Simulation summary

rhombohedral RbNbO3 (rubidium niobate) (#160) / DFT (PBEsol) / low-frequency dielectric constant 26 [experimental value: RbNbO3 (Amm2): static permittivity 76 (powder, 200 K, dielectric measurement)]
orthorhombic InAgSc (#38) / DFT (PBEsol) / density of electronic states g(E) within roughly 0.4 eV on either side of the Fermi level 0.705 states/eV per atom / G_VRH 41.05 GPa / Young's modulus E in the Hill approximation 106.1 GPa / maximum zone-centre vibrational frequency of the computational cell 226.9 cm^-1 / Poisson's ratio (Hill) 0.292 / polycrystalline P-wave velocity 4.364 km/s
zinc-blende BeS (F-43m), +2% uniaxial strain along [001], other dimensions held / HSE06 hybrid DFT / computed bandgap energy 4.1 eV [experimental value: unstrained BeS (F-43m): band gap 5.5 eV]
Ta2SiC (P63/mmc) / DFT (PBEsol) (remark: without LO-TO splitting) / top zone-centre optical mode 649 cm^-1
orthorhombic HfSnSi2O8 (#65) / PET-OMat-S (machine-learned potential) / G_VRH 124.6 GPa / Young's modulus E in the Hill approximation 316.4 GPa / Poisson's ratio (Hill) 0.270 / polycrystalline P-wave velocity 7.809 km/s / transverse acoustic velocity v_T in polycrystalline form 4.386 km/s / elastic-constant Debye temperature T_D 668.2 K
VNb2Pt (P42/mmc) / PET-OMat-S (machine-learned potential) / frequency of the lowest Γ-point optical mode (negative values denote imaginary frequencies) 94.22 cm^-1
rhombohedral Al3Ga3InN7 (#160) / DFT (PBEsol) / bulk modulus K 182 GPa
ThCr2Si2-type Ir2GdSi2, -2% (001) biaxial strain / HSE06 hybrid DFT / volume 16 Å3/atom
tetragonal ZrY2LaO (#123) / DFT (PBEsol) / formation energy -1.1 eV atom⁻¹
orthorhombic HfSc2N (#71), under biaxial strain of +2.4% in the (001) plane, other dimensions fixed / HSE06 hybrid DFT / computed bandgap energy 0.0 eV
tetragonal ordered Sc0.625Al0.375N (#99) / DD-RSH-CAM / computed bandgap energy 1.6 eV
hexagonal lithium phosphide / DFT (PBEsol) (remark: doubtful) / lattice constant c 7.505 Å / nearest-neighbor distance averaged over all atoms 2.458 Å [experimental value: a = 4.229, c = 7.557 Å (167 K, diffraction)]
tetragonal TiTlAuAg2Se4 (#111), at the lattice parameters of Ag2AuTlTiS4 / DFT (PBEsol) (remark: without LO-TO splitting) / top zone-centre optical mode 331 cm^-1
tetragonal PbHgLi2O4 (#121) / SevenNet-0 (machine-learned potential) (remark: doubtful: it relaxed to a cell whose proportions differ from the given one's by over 8%) / c44 28.74 GPa / Poisson's ratio (Hill) 0.341 / polycrystalline P-wave velocity 3.423 km/s / transverse acoustic velocity v_T in polycrystalline form 1.680 km/s / elastic-constant Debye temperature T_D 230.8 K
Rh2IrSb (I4/mmm), on the lattice of Rh2CoSb / PBEsol+DMFT / computed bandgap energy 0.0 eV
rhombohedral ReRbCl6 (#148), -0.5% (10-10) biaxial strain / r2SCAN meta-GGA / density of electronic states g(E) within roughly 0.2 eV on either side of the Fermi level 0.528 states/eV per atom / degree of spin polarisation around E_F 100 % / maximum site-projected spin moment 1.413 μ_B / ΔE vs. the undeformed cell 0.105 meV/atom / average in-plane stress (tensile positive) -0.126 GPa
monoclinic Pb2MgBr5Cl (#8) / PBEsol+D3(BJ) / computed lowest direct band-gap energy E_dir 3.263 eV
Ba4Mn4Sn3Ge (I4mm) / r2SCAN meta-GGA (remark: not the ground state) / c13 22.10 GPa / c33 45.04 GPa / c44 18.69 GPa / maximum site-projected spin moment 4.449 μ_B / Poisson's ratio (Hill) 0.230 / polycrystalline P-wave velocity 3.411 km/s
monoclinic Bi2S3 (bismuth sulfide) (#14) / HSE06+D3(BJ) / computed lowest direct band-gap energy E_dir 1.215 eV [experimental value: Bi2S3 (Pnma): smallest direct gap 1.7 eV (electrodeposited film)]
CrAl2ScN (P4/mmm), on the lattice of CrFe2ScN / HSE06 hybrid DFT / magnetic moment 0.5 μB per atom
monoclinic ordered Hf1.5Ti0.5RuPtSb2 (#5) / HSE06 hybrid DFT / mean bond length at the Ti site for 10-fold coordination 2.941 Å / mean bond length at the Hf site for 10-fold coordination 2.965 Å
monoclinic VTaSi4 (#8) / r2SCAN meta-GGA / volume 15 Å3/atom
monoclinic InLuSi2O7 (#5) / HSE06 hybrid DFT / computed bandgap energy 5.4 eV
cubic Sc4Si3 (#220) / PET-OMat-S (machine-learned potential) / formation energy -0.7 eV atom⁻¹
orthorhombic MgCa4Te3S2 (#44) / DFT (PBEsol) / formation energy -1.7 eV atom⁻¹
hexagonal NaBC (#194), +1.5% (0001) biaxial strain / TM / computed lowest direct band-gap energy E_dir 1.128 eV
SrLa2Se2F4 (I4/mmm) / r2SCAN+D3(BJ) / computed bandgap energy 1.9 eV
anticotunnite lithium oxide, +1.6% uniaxial deformation along [100] / HSE06 hybrid DFT / maximum first-shell bond length around oxygen 2.099 Å / average transverse strain -0.374 %
cubic Cr3Si (trichromium silicide) (#223) / r2SCAN meta-GGA (remark: without LO-TO splitting) / top zone-centre optical mode 430 cm^-1
BaSr3S4 (Cmmm) / HSE06 hybrid DFT / computed bandgap energy 3.3 eV
orthorhombic MoW2Si6 (#21) / MN12-SX / computed bandgap energy 0.4 eV
trigonal ordered CdBeSe0.5Te1.5 (#156) / HSE03 / computed lowest direct band-gap energy E_dir 1.350 eV